r2SCAN+rVV10 gives monoclinic CoPd₂NiGe₄ [No. 6] an electronic DOS in a window of about ±0.2 eV centered on the Fermi energy of 0.299 states/eV per atom.

revPBE gives B2 RuAl [No. 221] (+2% equibiaxial strain in (001), other strain components zero) an electronic DOS in a window of about ±0.2 eV centered on the Fermi energy of 0.834 states/eV per atom and a mean Fermi speed of 5.312 10⁵ m/s.

GGA-PBEsol gives triclinic B₄N₂AsP [No. 1] (+2% uniaxial deformation along [001]) an electronic DOS in a window of about ±0.2 eV centered on the Fermi energy of 0.155 states/eV per atom, a strain-induced change in total energy of 2.623 meV per atom and a uniaxial stress (+ tensile, − compressive) of 4.079 GPa.

LDA predicts that cubic Cu₂NiSn [No. 216] has an electronic DOS in a window of about ±0.2 eV centered on the Fermi energy of 0.356 states/eV per atom and a mean Fermi speed of 8.964 10⁵ m/s.

LDA (VWN) predicts that L12 Ni3Pt [Pm-3m] has an electronic DOS in a window of about ±0.2 eV centered on the Fermi energy of 1.726 states/eV per atom, a spin polarization near EF of -58.11 % and a largest local magnetic moment (spin contribution) of 0.617 μ_B.

TPSS gives orthorhombic NbIrCoNi [No. 47] an electronic DOS in a window of about ±0.2 eV centered on the Fermi energy of 0.506 states/eV per atom, a mean Fermi speed of 3.300 10⁵ m/s, a spin polarization near EF of -56.23 % and a largest local magnetic moment (spin contribution) of 0.707 μ_B.

r²SCAN predicts that monoclinic Pt₃NiGe₂Si₂ [No. 6] has an electronic DOS in a window of about ±0.2 eV centered on the Fermi energy of 0.263 states/eV per atom.

revPBE gives tetragonal MnCo₃ [No. 123] ((001) biaxial strain, ε = -2%) an electronic DOS in a window of about ±0.2 eV centered on the Fermi energy of 0.823 states/eV per atom, a mean Fermi speed of 2.750 10⁵ m/s, a spin polarization near EF of -55.70 %, a largest local magnetic moment (spin contribution) of 3.284 μ_B, a strain-induced change in total energy of 6.630 meV per atom and a mean in-plane stress σ∥ (positive = tensile) of -4.003 GPa. When unstrained Co0.75Mn0.25 (alloy, Fm-3m) is measured, the ordered moment is 0.6 μB (for Co, average moment).

LDA gives hexagonal HfC₂ [No. 191] an electronic DOS in a window of about ±0.2 eV centered on the Fermi energy of 0.274 states/eV per atom and a mean Fermi speed of 8.666 10⁵ m/s.

GGA-PBEsol predicts that rhombohedral NaTiNCl [No. 160] (remark: doubtful) has an electronic DOS in a window of about ±0.2 eV centered on the Fermi energy of 0.349 states/eV per atom and a spin polarization near EF of 39.18 %.

GGA-PBEsol predicts that tetragonal WIr [No. 123] has an electronic DOS in a window of about ±0.2 eV centered on the Fermi energy of 0.445 states/eV per atom and a mean Fermi speed of 7.727 10⁵ m/s.

WC gives FePdNiPt [P4/mmm] an electronic DOS in a window of about ±0.2 eV centered on the Fermi energy of 0.886 states/eV per atom, a spin polarization near EF of -57.03 % and a largest local magnetic moment (spin contribution) of 3.093 μ_B.

GGA-PBEsol gives tetragonal ZrLiSiAs [No. 129] an electronic DOS in a window of about ±0.2 eV centered on the Fermi energy of 0.199 states/eV per atom.

revPBE predicts that VAl3N [Pm-3m] has an electronic DOS in a window of about ±0.2 eV centered on the Fermi energy of 0.771 states/eV per atom, a spin polarization near EF of -91.94 % and a largest local magnetic moment (spin contribution) of 0.886 μ_B.

GGA-PBE predicts that rhombohedral Ni₃Fe [No. 166] ((0001) biaxial strain, ε = -1.5%) has an electronic DOS in a window of about ±0.2 eV centered on the Fermi energy of 1.180 states/eV per atom, a mean Fermi speed of 2.816 10⁵ m/s, a spin polarization near EF of -59.52 % and a largest local magnetic moment (spin contribution) of 2.310 μ_B. As measured, unstrained Ni3Fe (Cu3Au type (L1_2), Pm-3m) has an ordered moment of 2.97 μB (for Fe, 298 K, neutron diffraction and magnetization).

LDA predicts that orthorhombic TaZrV₂Si₄ [No. 25] has an electronic DOS in a window of about ±0.2 eV centered on the Fermi energy of 0.700 states/eV per atom.

GGA-PBEsol gives CsCl-type NiMn an electronic DOS in a window of about ±0.2 eV centered on the Fermi energy of 0.763 states/eV per atom, a mean Fermi speed of 3.301 10⁵ m/s, a spin polarization near EF of -66.13 % and a largest local magnetic moment (spin contribution) of 3.339 μ_B.

r²SCAN predicts that Th2Sn3Bi3 [R-3m] (-3% uniaxial strain along [0001]) (remark: doubtful) has an electronic DOS in a window of about ±0.2 eV centered on the Fermi energy of 0.599 states/eV per atom and a strain-induced change in total energy of 6.377 meV per atom.

MS2 gives orthorhombic AgInBi₂ [No. 71] an electronic DOS in a window of about ±0.2 eV centered on the Fermi energy of 0.486 states/eV per atom and a mean Fermi speed of 8.757 10⁵ m/s.

GGA-PBEsol gives monoclinic Li₂FeCoO₄ [No. 10] (remark: doubtful) an electronic DOS in a window of about ±0.2 eV centered on the Fermi energy of 0.374 states/eV per atom, a spin polarization near EF of -4.63 % and an energy per atom referenced to the C2/m structure of 7.28 meV per atom.

revTPSS predicts that Mo2Ru3 [R-3m] has an electronic DOS in a window of about ±0.2 eV centered on the Fermi energy of 1.237 states/eV per atom.

r2SCAN+rVV10 gives rhombohedral WTi₄C₅ [No. 166] an electronic DOS in a window of about ±0.2 eV centered on the Fermi energy of 0.212 states/eV per atom.

GGA-PBE gives rhombohedral Nb₄WSi₅ [No. 166] an electronic DOS in a window of about ±0.2 eV centered on the Fermi energy of 0.653 states/eV per atom.

rev-vdW-DF2 predicts that PbInNH2 [P-6m2] (on the lattice of CaInNH2) (remark: doubtful) has an electronic DOS in a window of about ±0.2 eV centered on the Fermi energy of 0.115 states/eV per atom.